Lattice constant a: theory against experiment

NpAs2 (P4/nmm)
- calculated, DFT-PBEsol: 3.908 Å
- lab: 3.93 Å (diffraction)
- lab: 3.962 Å (ZrSiS type)

double perovskite Sr2MgMoO6 (I4/m)
- calculated, DFT-HSE06: 5.552 Å
- calculated, DFT-PBE: 5.611 Å
- calculated, DFT-PBEsol: 5.539 Å
- lab: 5.571 Å (298 K, neutron powder diffraction)

Cs2WBr6 (Fm-3m)
- calculated, DFT-r2SCAN: 10.77 Å
- calculated, DFT-PBEsol: 10.55 Å
- lab: 10.7 Å (cubic)
- lab: 10.733 Å (diffraction)

epsilon carbide (Fe3C)
- calculated, DFT-r2SCAN: 4.665 Å
- calculated, DFT-PBEsol: 4.581 Å
- lab: 4.77 Å (ε)

GdAgGe (P-62m)
- calculated, DFT-PBE: 7.231 Å
- calculated, PBE0: 7.208 Å
- calculated, DFT-PBEsol: 7.086 Å
- lab: 7.154 Å (single crystal, single-crystal X-ray diffraction)
- lab: 7.165 Å (diffraction)
- lab: 7.17 Å (hexagonal ZrNiAl-type, single crystal, 300 K, powder XRD)

Ti2Rh (I4/mmm)
- calculated, DFT-r2SCAN: 3.05 Å
- calculated, DFT-PBEsol: 3.03 Å
- lab: 3.06 Å (MoSi2 type, alloy with 30 at.% Rh)
- lab: 3.078 Å (MoSi2 type)

Ba2As (I4/mmm)
- calculated, DFT-r2SCAN: 5.03 Å
- calculated, DFT-PBEsol: 4.904 Å
- lab: 5.13 Å (diffraction)

CePd2Zn3 (P6/mmm)
- calculated, DFT-PBEsol: 5.232 Å
- lab: 5.384 Å (X-ray diffraction)

PrPt2 (Fd-3m)
- calculated, PBE0: 7.772 Å
- calculated, DFT-r2SCAN: 7.785 Å
- calculated, DFT-PBE: 7.834 Å
- lab: 7.709 Å
- lab: 7.711 Å (MgCu2 type)

double perovskite Sr2CoReO6
- calculated, DFT-PBE: 5.584 Å
- calculated, DFT-PBEsol: 5.5 Å
- calculated, PBE+U: 5.631 Å
- lab: 5.566 Å (rock-salt-ordered double perovskite)
- lab: 5.563 Å (powder, neutron diffraction)

Hg2Ni2OF6 (Fd-3m)
- calculated, PBE+U: 10.51 Å
- lab: 10.326 Å (pyrochlore)
- lab: 10.326 Å (diffraction)

BaMo3Te3 (P63/m)
- calculated, DFT-r2SCAN: 9.658 Å
- lab: 9.41 Å